Calculated properties

DFT (PBEsol) run on antifluorite Rb2Se in Fm-3m, -0.75% biaxial strain in the (001) plane finished: G_VRH = 7.07 GPa, aggregate Young's modulus Y (VRH) = 18.52 GPa, E_strain = 0.538 meV per atom, mean in-plane stress (negative in compression) = -0.217 GPa, Voigt-Reuss-Hill Poisson ratio ν_VRH = 0.310
DFT (r2SCAN) run on tetragonal PtS, under 16 GPa pressure finished: volume per atom = 17.0 A^3/atom; vs experiment: PtS (P42/mmc) at ambient pressure: volume = 18.36 Å³/atom (diffraction)